DFT results

- P2 Sc1 Ti3 (I4mm): r2SCAN+SOC D(E) averaged from about 0.2 eV below to about 0.2 eV above E$_F$ 0.745 states/eV per atom
- In1 V1 W1 (P3m1): MACE-MPA-0 (machine-learned potential) (remark: without LO-TO splitting) maximum zone-center phonon frequency (no LO-TO splitting) 225 cm⁻¹
- Cr1 N5 Ta3 V1 (R3m): HISS net magnetization 0.4 μ_B/atom
- NiPd7B4 (Cm): DFT-r2SCAN a 9.353 Å, unit cell dimension b 6.251 Å, lattice parameter c 6.830 Å, theoretical density 9.473 g/cm^3, average nearest-neighbor distance 2.065 Å, ∠(a, c) of the conventional cell 132.0 degrees
- Fe1 Ni4 Pd4 (I4/mmm): DFT-PBEsol D(E) averaged from about 0.2 eV below to about 0.2 eV above E$_F$ 1.023 states/eV per atom, spin polarisation near the Fermi level -67.87 %, highest spin magnetic moment among all atomic sites 3.084 μ_B
- L12 Ni3Sn (Pm-3m), -0.5% biaxial strain in the (001) plane: PBEsol+SOC computed band gap 0.0 eV; vs experimental value: unstrained Ni3Sn (P63/mmc): band gap = 0 eV (metallic, no gap)
- Mo1 Rh8 (I4/mmm), -3% (001) biaxial strain: PBEsol+DMFT computed band gap 0.0 eV
- BiAlBr6 (R-3): DD-r2SCANH strong-absorption edge at α = 10 × 10⁴ cm⁻¹ 4.033 eV, optical reflectance for 589 nm light 15.69 %, n at 589 nm 2.312, extinction coefficient k at 589 nm 0.000, n at 193 nm 1.270, extinction coefficient k at 193 nm 1.343
- Cs1 F5 K1 Mo1 O1 (Imm2), +2% (010) biaxial strain: DFT-PBEsol net magnetization 0.1 μ_B/atom
- Cs2InH4F (P4/mmm): vdW-DF3-opt1 (remark: doubtful: it includes the strain energy of another functional's geometry) formation energy per atom -0.7 eV atom⁻¹
- Ag2 Al1 Cu5 (C2/m): DFT-r2SCAN (remark: doubtful: it includes the strain energy of another functional's geometry) formation energy per atom 0.0 eV atom⁻¹
- Bi1 In2 Li1 Se2 (I-4m2): DFT-r2SCAN formation energy per atom -0.7 eV atom⁻¹